Computed values

Within rVV10, massicot (lead(II) oxide) (-0.5% biaxial strain parallel to (100)) is found to have a cell volume per atom of 20 Å3/atom. As measured, unstrained PbO (Pbcm) has a volume of 19.22 Å³/atom (diffraction). SrMg2As2 (I4/mmm) was studied in MN15-L, where its directionally averaged hole effective mass (harmonic mean) equals 0.472 m0 and its optical transition energy (median) equals 3.978 eV. intermetallic Pt$_7$Ni (Fm$\bar{3}$m) was studied in PBEsol, where its lowest zone-center optical phonon frequency (negative if imaginary) equals 82.27 1/cm. Within PBEsol, gallium scandium aluminum nitride (GaSc$_2$AlN$_4$) (Cm) is found to have a static ε$_r$ of 51. SnNb$_2$O$_6$ (tin niobate) (C2/c) (-4.5% biaxial strain in (001), no Poisson relaxation) was studied in r²SCAN, where its lowest zone-center optical phonon frequency (negative if imaginary) equals 75.02 1/cm, its direction-averaged optical dielectric constant equals 6.729 and its direction-averaged n(0) equals 2.594. Al5 As4 In1 Sb2 (P3m1) was studied in PBEsol, where its isotropic shear modulus μ (Hill approximation) equals 29.06 GPa, its Young's modulus (Voigt–Reuss–Hill average) equals 75.12 GPa, its elastic tensor component C$_{11}$ equals 99.94 GPa, its elastic tensor component C$_{12}$ equals 43.19 GPa, its elastic tensor component C$_{13}$ equals 33.52 GPa and its elastic tensor component C$_{33}$ equals 123.6 GPa. I1 La1 O4 P2 (P4/mmm) was studied in PBEsol, where its D(E) averaged from about 0.2 eV below to about 0.2 eV above E$_F$ equals 0.220 states/eV per atom. Within PBEsol, intermetallic Mg$_2$AlSn (I4/mmm) is found to have an electron-phonon resistivity at 300 K of 7 μΩ cm. intermetallic BaSn$_3$Pd (I4mm) was studied in HSE06, where its formation energy from the elements equals -0.7 eV per atom. Within r²SCAN, Cu2MnI4 (I-42m) is found to have a magnetic moment per atom of 0.0 μB/atom. intermetallic LaPt (Cmcm) was studied in PBEsol, where its formation energy from the elements equals -1.1 eV per atom. Measurements on it find a formation enthalpy of -199 kJ/mol (298 K, high temperature calorimetry). calcium lead selenide (CaPbSe$_2$) (Cmmm) was studied in r2SCAN+SOC, where its cell volume per atom equals 28 Å3/atom. Within HSE06, LaCuNiP2 (I-4m2) (remark: doubtful: it relaxed to a cell whose proportions differ from the given one's by over 8%) is found to have a calculated bandgap of 0.0 eV. As1 Ba1 Ge1 Rh2 (I4mm) (+1.5% biaxial strain parallel to (001)) was studied in LDA, where its D(E) averaged from about 0.2 eV below to about 0.2 eV above E$_F$ equals 0.535 states/eV per atom. Within HSE06, C4 Si1 Ti2 V1 (P3m1) (in the TaTi$_2$SiC$_4$ lattice) is found to have a lowest zone-center optical phonon frequency (negative if imaginary) of 110.9 1/cm. Within MS1, CrIr3 (P2/m) (remark: not the ground state; doubtful: it includes the strain energy of another functional's geometry) is found to have a formation energy from the elements of -0.1 eV per atom.